{"compound": "NaCrO₂ (sodium chromite)", "space_group": "I4₁/amd", "method": "r2SCAN+U+rVV10", "ρ [g/cm^3]": 4.54, "energy relative to the most stable decomposition products [meV/atom]": 224}
{"compound": "LaTiTaO6", "space_group": "P312", "method": "r²SCAN", "ρ [g/cm^3]": 6.32, "energy relative to the most stable decomposition products [meV/atom]": 21, "cohesive energy per atom [eV/atom]": 7.19}
{"compound": "HgNb₆Pd", "space_group": "Pm3̄", "system": "wavelength: 633, thickness: 10", "method": "r2SCAN, from the optical spectrum", "free-carrier plasma frequency ωp [eV]": 3.65}
{"compound": "H₆Rb₂Si", "space_group": "Fm3̄m", "method": "r2SCAN+rVV10", "ρ [g/cm^3]": 2.63, "energy relative to the most stable decomposition products [meV/atom]": -54, "cohesive energy per atom [eV/atom]": 2.55}
{"compound": "Au₃GeTl", "space_group": "P4mm", "method": "r²SCAN", "mean atomic volume [Å³/atom]": 22.5}
{"compound": "KIO3", "space_group": "Cm", "method": "r²SCAN", "mean atomic volume [Å³/atom]": 17.8, "measured": "KIO3 (P1): volume = 17.78 Å³/atom (diffraction)"}
{"compound": "ordered BaSn₀.₇₅Si₀.₂₅O₃", "space_group": "Im3̄m", "method": "r²SCAN", "ρ [g/cm^3]": 7.07, "cohesive energy per atom [eV/atom]": 5.36}
{"compound": "MgO₄TiZn", "space_group": "Imma", "method": "r²SCAN", "electron band mass [m₀]": 1.10}
{"compound": "Ge₂Pd₂Sc", "space_group": "I4/mmm", "method": "r²SCAN", "mean atomic volume [Å³/atom]": 17.2}
{"compound": "B₂O₆S", "space_group": "C2", "method": "r2SCAN+rVV10", "static k value": 11.1}
{"compound": "Bi₂CsCu₂Ti₄", "space_group": "P4/mmm", "method": "r²SCAN", "mean atomic volume [Å³/atom]": 24.4}
{"compound": "ordered Ge₀.₂₅Si₀.₇₅", "space_group": "I4̄2d", "system": "temperature: 300", "method": "Boltzmann equation in PET-OMAD (on a structure that the potential relaxed and DFT didn't)", "phonon mean free path at 50% cumulative lattice thermal conductivity at 300 K (BTE, machine-learning potential) [nm]": 903.4}
{"compound": "C₂O₅Ti", "space_group": "Imm2", "method": "r2SCAN+D4", "lowest optical phonon frequency [cm-1]": 171, "highest Γ-point phonon frequency including LO–TO splitting [cm-1]": 1793, "total hyperbolic bandwidth [cm-1]": 705, "wavenumber of the lowest infrared-active vibration [cm-1]": 215}
{"compound": "B₂CScTi", "space_group": "R3m", "method": "r²SCAN", "bulk resistivity at room temperature [micro-ohm cm]": 14.2}
{"compound": "TeO₂ (tellurium dioxide)", "space_group": "I4₁/a", "method": "r2SCAN+rVV10", "formation energy [eV/atom]": -0.97, "measured": "TeO2 (P41212): formation enthalpy = -77.3 kcal/mol (298 K)"}
{"compound": "KAg2VS4", "space_group": "I-42m", "method": "r2SCAN+rVV10", "calculated VBM–CBM gap [eV]": 0.00}